Calculated properties

Hf3Si4C7 (space group R3m) (in the unit cell of Ti3Si4C7) was studied in HSE06, where its calculated minimum direct band gap equals 1.584 eV.

YSc3In2N6 (space group Amm2) was studied in HSE06, where its calculated minimum direct band gap equals 2.041 eV.

When unstrained BaZrN2 (P4/nmm) is measured, the smallest direct gap is 1.99 eV (298 K, diffuse reflectance). Within TASK, BaZrN2 (space group P4/nmm) (-1.5% uniaxial strain along [001]) is found to have a calculated minimum direct band gap of 1.882 eV.

C5H8Te3 (space group C2/c) (external pressure of 4 GPa) was studied in r²SCAN+D3(BJ), where its calculated minimum direct band gap equals 0.606 eV.